DFT results

## LiYAuGa (F-43m)
DFT (PBEsol) results
atomic volume: 17.8 Å^3/atom

## Cs2SbOF5 (I4mm)
MS-PBEl results
atomic volume: 24.3 Å^3/atom

## hexagonal RbCdP (P63/mmc)
GAM results
atomic volume: 31.6 Å^3/atom

## trigonal BaBi2O6 (P-31m)
DFT (LDA) results
atomic volume: 16.9 Å^3/atom

## HfSe2Br2 (C2/m)
BEEF-vdW results
atomic volume: 30.1 Å^3/atom

## orthorhombic zinc orthosilicate (Imma)
r2SCAN+rVV10 results
atomic volume: 9.7 Å^3/atom
experiment: Zn2SiO4 (R-3): volume = 12.46 Å³/atom (diffraction)

## orthorhombic Al4PAs2Sb (Pmm2)
GFN1-xTB (tight binding) results
atomic volume: 22.3 Å^3/atom

## Cs2MoBr5 (P4/mmm)
hybrid DFT (HSE06) results
remark: not the ground state
atomic volume: 41.1 Å^3/atom

## trigonal CuAuAgIn2 (P3m1)
HISS results
atomic volume: 19.7 Å^3/atom

## monoclinic HgSbP (Cm), +1.6% uniaxial strain along [010]
r2SCAN+D3(BJ) results
atomic volume: 28.0 Å^3/atom

## monoclinic Sr2BrClI2 (Cm)
BEEF-vdW results
atomic volume: 44.5 Å^3/atom

## hexagonal ordered NbSe0.75S0.25 (P-6m2)
DFT (r2SCAN) results
atomic volume: 17.4 Å^3/atom

## trigonal CuAsS (P-3m1)
optB86b-vdW results
atomic volume: 19.5 Å^3/atom
experiment: CuAsS (Pnma): volume = 19.35 Å³/atom (298 K, diffraction)

## tetragonal niobium monoarsenide (I41md)
DFT (r2SCAN) results
atomic volume: 17.6 Å^3/atom
experiment: volume = 17.39 Å³/atom (diffraction)

## 4H-carborundum
GFN1-xTB (tight binding) results
atomic volume: 11.3 Å^3/atom
experiment: SiC (R3m): volume = 10.36 Å³/atom (diffraction)

## trigonal Rh3Zn2Sb (P-3m1)
HSE12s+SOC results
atomic volume: 14.3 Å^3/atom

## gamma-molybdenum monocarbide, +2% biaxial strain in the (0001) plane
DFT (r2SCAN) results
atomic volume: 10.7 Å^3/atom

## tetragonal PtAg3 (P4/mmm)
PET-OMAD-S (machine-learned potential) results
atomic volume: 16.1 Å^3/atom

## tetragonal Mn2Au3Cu (P4/mmm)
HSEsol results
remark: doubtful: it relaxed to a cell whose proportions differ from the given one's by over 8%
atomic volume: 15.8 Å^3/atom

## tetragonal Hf2Mn (I4/mmm)
AM05 results
atomic volume: 17.1 Å^3/atom

## orthorhombic tantalum(IV) fluoride (Fmmm)
vdW-DF2 results
atomic volume: 14.0 Å^3/atom

## Ga2AlAsSeS2 (Cm)
PET-OMAD-S (machine-learned potential) results
atomic volume: 22.6 Å^3/atom

## WCu4Al3 (P4/mmm)
r2SCAN+SOC results
atomic volume: 13.0 Å^3/atom

## orthorhombic ordered GeSe0.25Te0.75 (Cmmm)
DFT (r2SCAN) results
atomic volume: 25.5 Å^3/atom

## cubic CdSiF6 (Fm-3m), at 16 GPa
rSCAN results
atomic volume: 13.1 Å^3/atom

## InSnSb (P3m1), -0.75% uniaxial strain along [0001]
DFT (PBEsol) results
atomic volume: 28.4 Å^3/atom

## tetragonal TaCuGe2 (P4/nmm)
DFT (PBEsol) results
atomic volume: 14.8 Å^3/atom

## orthorhombic ordered Sc0.625Ga0.375N (Immm)
hybrid DFT (HSE06) results
atomic volume: 10.7 Å^3/atom

## tetragonal Ag2HOCl (P4mm)
r2SCAN+D3(BJ) results
atomic volume: 14.8 Å^3/atom

## Ti2TaSn (Cmcm)
DFT (PBEsol) results
atomic volume: 17.5 Å^3/atom

## LaMoNAs (P4/nmm)
BEEF-vdW results
atomic volume: 18.1 Å^3/atom

## SnPbGe7Si (Cm)
MACE-MPA-0 (machine-learned potential) results
atomic volume: 25.6 Å^3/atom